First-principles data

DFT-PBE gives monoclinic Al8 As3 In2 P5 Sb2 in No. 8 an electron effective mass of 0.36 electron masses.
DFT-PBE gives trigonal Cu3 Ir3 Ni1 Pt2 in No. 157 a density of 16.36 g/cm³, a mean distance to the nearest neighbour of 2.639 Å, a lattice constant a of 4.677 Å, a lattice constant c of 6.517 Å, a mean distance from Ni to its 12 nearest neighbours of 2.686 Å and a mean distance from Pt to its 12 nearest neighbours of 2.695 Å.
DFT-r2SCAN predicts that a (001)-cut slab of Pd1 Si1 (about 12 Å thick, with Ge for the outermost Si) has a work function of 4.57 eV.
DFT-PBE predicts that the (100) surface of Sr2MgB2O6 in C2/m (12.0 Å film) has an ionization energy of 4.40 eV.
DFT-r2SCAN gives HfTiSn2S8 in C2/m (remark: doubtful: it includes the strain energy of another functional's geometry) an energy of mixing from TiSnS4 and HfSnS4 in the Imma structure of 2.542 meV/atom.
DFT-PBEsol gives monoclinic Be6 S5 Te1 in No. 8 a density of 3.080 g/cm³, a mean distance to the nearest neighbour of 2.117 Å, a lattice constant a of 6.089 Å, a lattice constant b of 10.55 Å, a lattice constant c of 6.084 Å and a β of the conventional cell of 109.4 °.
DFT-PBEsol predicts that HfRu in R-3m has a volume of 16.4 Å³ per atom. In the lab, HfRu (Pm-3m) shows a volume of 16.77 Å³/atom (diffraction).
PET-OMAD-S (machine-learned potential) predicts that an aluminum substitutional on silicon (next to 4 Ge) in monoclinic ordered Si₀.₅Ge₀.₅ in No. 6 (1 in 16) has a substitution energy of 0.28 eV.
DFT-r2SCAN predicts that the (11-20) surface of GaIn3As4 in R3m (10.8 Å film) (remark: doubtful: it includes the strain energy of another functional's geometry) has a surface energy of 0.56 J/m².
rSCAN gives monoclinic Ga1 In3 N6 Sc2 in No. 8 (remark: doubtful: it includes the strain energy of another functional's geometry) a formation energy of -0.75 eV per atom.
DFT-PBE gives the (0001) facet of hexagonal Bi1 Li3 in No. 194 (8.5 Å film) an ionization energy of 3.07 eV. In experiments on Bi1 Li3 (Fm-3m), the ionisation energy is 3.6 eV (photoemissive threshold).
DFT-PBE predicts that a germanium substitutional on silicon in fluorite-type CoSi₂ (1 in 16) has a substitution energy of 0.68 eV.
DFT (LDA) gives the (100) facet of monoclinic ordered GeS₀.₇₅Se₁.₂₅ in No. 5 (5.1 Å film) an electron affinity of 4.80 eV.
DFT-PBE predicts that orthorhombic ordered Ta₀.₅Nb₀.₅ in No. 65 has a density of states within about 0.2 eV of the Fermi level of 1.350 states/eV per atom and a mean Fermi velocity of 5.459 10⁵ m/s.
DFT-PBEsol gives a two-dimensional structure of Cu1 Te1 a work function of 4.46 eV.
PET-MAD-S 1.6 (machine-learned potential) predicts that orthorhombic Al1 As2 Ga1 In2 Sb2 in No. 25 has a volume of 28.6 Å³ per atom.
SevenNet-0 (machine-learned potential) predicts that the (100) facet of marcasite-type OsSb₂ (8.9 Å film) has a surface energy of 1.61 J/m².
DFT (LDA) gives Ga2Al2N3P in Pmm2 a density of states within about 0.4 eV of the Fermi level of 0.047 states/eV per atom.
DFT-PBE predicts that B substituting for N in Sr2N in R-3m (25% B) has a density of states within about 0.4 eV of the Fermi level of 0.680 states/eV per atom.
DFT-PBEsol predicts that cubic ordered SrSe₀.₂₅S₀.₇₅ in No. 221 has a static dielectric constant of 11.8.
DFT-PBE predicts that a neutral Y interstitial in YScInN3 in Pmmm (24-atom cell) has a net spin moment of the cell of 0.978 μB and a largest spin moment on one atom of 0.114 μB.
DFT-PBEsol gives the (100) surface of CuSbS2 in Pnma (12.0 Å film) a mean distance to the nearest neighbour of 2.331 Å, a distance between the film's outermost nuclei of 10.77 Å and a shortest distance between two atoms of 2.176 Å.
PET-MAD-S 1.6 (machine-learned potential) gives a hafnium substitutional on zirconium in cubic Laves phase ZrMo₂ (1 in 8) a substitution energy of -0.05 eV.
DFT-PBEsol predicts that a neutral Sb vacancy (site 2 of 3) in BiSb3Te6 in Cm (30-atom cell) has a density of states within about 0.4 eV of the Fermi level of 0.296 states/eV per atom.